formula & space group & system & functional & remark & result & experiment \\
\hline
magnesium zinc tin oxide (Mg$_{3}$ZnSn$_{2}$O$_{8}$) & R$\bar{3}$m & - & AM05 & doubtful & hole mass (harmonic mean over directions) 1.494 m_e & - \\
Al$_{8}$As$_{7}$Sb & Pm & (001) biaxial strain, ε = +2% & GFN1-xTB (tight binding) & - & volume 22.5 Å³/atom & - \\
K$_{2}$Na$_{2}$H$_{4}$SeS$_{3}$ & Cm & +2.25% [100]/[010] shear strain & PBE & - & hole mass (harmonic mean over directions) 0.975 m_e; energy relative to the unstrained cell 0.535 meV/atom; shear stress 0.203 GPa & - \\
delta′-NbN & P6$_{3}$/mmc & - & vdW-DF2 & - & bulk modulus 261 GPa & NbN (hexagonal epsilon-NbN, P63/mmc): bulk modulus = 360 GPa (powder, synchrotron XRD in diamond-anvil cell) \\
indium gallium aluminum arsenide (In$_{2}$GaAlAs$_{4}$) & I$\bar{4}$ & - & rev-vdW-DF2 & - & energy of formation -0.30 eV/atom & - \\
gallium aluminum arsenide (Ga$_{3}$AlAs$_{4}$) & P3m1 & +3.6% uniaxial deformation along [0001] & PBE0 & - & computed band gap 1.73 eV & Ga0.75Al0.25As (alloy, F-43m): band gap = 1.81 eV (film, 300 K, direct, reflectivity) \\
Ti$_{2}$CN & P4/mmm & - & PBE & - & density of states within about 0.2 eV of the Fermi level 0.322 states/eV per atom; mean Fermi velocity 5.906 10⁵ m/s & - \\
Mo$_{2}$SeTe$_{3}$ & P3m1 & +2% axial strain along [11$\bar{2}$0] at fixed cross-section & PET-MAD-S 1.6+D3(BJ) (machine-learned potential) & - & energy relative to the unstrained cell 4.177 meV/atom; uniaxial stress, positive in tension 2.713 GPa & - \\
indium aluminum oxide (In$_{3}$AlO$_{6}$) & R3 & +2.4% equibiaxial strain in (0001), other strain components zero & PBE & - & mean distance to the nearest neighbour 2.053 Å; shortest distance from O to its first shell of neighbours 1.971 Å; longest distance from O to its first shell of neighbours 2.355 Å & - \\
hafnium zirconium oxide (HfZrO$_{4}$) & P$\bar{4}$m2 & (001) biaxial strain, ε = +3% & PET-OMat-S (machine-learned potential) & - & volume 12.0 Å³/atom & - \\
AlBN$_{2}$ & Cm & +3% uniaxial deformation along [010] & PBEsol & - & computed band gap 2.56 eV & - \\
PtCoGeSi & Pmc21 & -3% uniaxial strain along [100] & PBE & - & density of states within about 0.2 eV of the Fermi level 0.299 states/eV per atom; energy relative to the unstrained cell 4.324 meV/atom; uniaxial stress, positive in tension -2.789 GPa & - \\
SiO2 & C2 & +1% biaxial strain in the (001) plane & non-SCC DFTB (tight binding) & - & volume 16.4 Å³/atom & unstrained SiO2 (P3221): volume = 12.55 Å³/atom (diffraction) \\
tantalum oxide (Ta$_{2}$O$_{5}$) & Pbam & (010) biaxial strain, ε = +2.4% & HSE06@PBE & - & computed band gap 4.78 eV & unstrained Ta2O5 (phase not stated): band gap = 4.0 eV \\
Ca2ZnO2Cl2 & I4/mmm & - & MACE-MPA-0 (machine-learned potential) & without LO-TO splitting & top optical phonon 552 cm-1 & - \\
indium gallium aluminum selenide (In$_{2}$GaAlSe$_{6}$) & P$\bar{6}$m2 & - & SevenNet-0 (machine-learned potential) & - & energy of formation -0.50 eV/atom & - \\